Sc3BPb (space group Pm-3m) by r²SCAN → cell length a 4.671 angstrom, calculated density 5.750 g/cc, average nearest-neighbor distance 2.529 angstrom, shortest center-to-vertex distance in the B coordination polyhedron 2.336 angstrom, longest B bond length in the first coordination shell 2.336 angstrom; vs observed: a = 4.622 Å (antiperovskite)
ZrMoN2 (space group R-3m), (0001) plane strained biaxially by -0.75% by PBEsol → cell length a 3.140 angstrom, c 15.04 angstrom, calculated density 8.346 g/cc, average nearest-neighbor distance 2.197 angstrom, shortest center-to-vertex distance in the Mo coordination polyhedron 2.190 angstrom, longest Mo bond length in the first coordination shell 2.190 angstrom
NiCu3 (space group Cmmm), under 1.5 GPa by r²SCAN → cell length a 2.659 angstrom, lattice constant b 4.087 angstrom, c 8.190 angstrom, calculated density 9.306 g/cc, average nearest-neighbor distance 2.423 angstrom, shortest center-to-vertex distance in the Ni coordination polyhedron 2.419 angstrom
Mg2CdZnO4 (space group P4mm) by PBEsol → cell length a 3.107 angstrom, c 8.783 angstrom, calculated density 5.688 g/cc, average nearest-neighbor distance 2.095 angstrom, shortest center-to-vertex distance in the O coordination polyhedron 2.030 angstrom, longest O bond length in the first coordination shell 2.410 angstrom
C3Si (space group P-4m2), (001) plane strained biaxially by -1% by PBEsol → cell length a 2.755 angstrom, c 4.114 angstrom, calculated density 3.411 g/cc, average nearest-neighbor distance 1.674 angstrom, shortest center-to-vertex distance in the Si coordination polyhedron 1.823 angstrom, longest Si bond length in the first coordination shell 1.823 angstrom
mercury(I) fluoride (space group I4/mmm) by r2SCAN+D3(BJ) → cell length a 3.609 angstrom, c 11.07 angstrom, calculated density 10.11 g/cc, average nearest-neighbor distance 2.178 angstrom; vs observed: a = 3.66, c = 10.9 Å (calomel type (D3_1)), density 8.73 g/cm³ (given as specific gravity)
Ba2NbTiO6 (space group P4/mmm), (110) plane strained biaxially by -2% by PBEsol → cell length a 4.026 angstrom, c 7.905 angstrom, calculated density 6.631 g/cc, average nearest-neighbor distance 2.148 angstrom, shortest center-to-vertex distance in the Ti coordination polyhedron 1.967 angstrom, longest Ti bond length in the first coordination shell 2.013 angstrom
AgAsO2 (space group P4mm), under 1.5 GPa by PBEsol → cell length a 3.605 angstrom, calculated density 7.116 g/cc, average nearest-neighbor distance 2.067 angstrom, average distance from the As site to its 4 nearest neighbors 1.968 angstrom
BaNiS2 (space group P4/nmm) by PBEsol → cell length a 4.339 angstrom, c 8.760 angstrom, calculated density 5.237 g/cc, average nearest-neighbor distance 2.479 angstrom, shortest center-to-vertex distance in the Ba coordination polyhedron 3.094 angstrom, longest Ba bond length in the first coordination shell 3.590 angstrom; vs observed: a = 4.43, c = 8.893 Å (diffraction), density 4.93 g/cm³ (tetragonal, single crystal, from cell volume, X-ray)
Ga3Al5N8 (space group P3m1), ordered P3m1 structure with 38% unlike-atom pairs by PBEsol → cell length a 3.138 angstrom, c 20.27 angstrom, calculated density 4.381 g/cc, average nearest-neighbor distance 1.905 angstrom
TaNbC2 (space group P-6m2) by PBE → cell length a 3.055 angstrom, c 5.755 angstrom, calculated density 10.63 g/cc, average nearest-neighbor distance 2.274 angstrom
Fe2PtNi (space group Cmmm), (010) plane strained biaxially by -1.5% by PBEsol → cell length a 5.048 angstrom, lattice constant b 7.415 angstrom, c 2.569 angstrom, calculated density 12.62 g/cc, average nearest-neighbor distance 2.524 angstrom, shortest center-to-vertex distance in the Fe coordination polyhedron 2.524 angstrom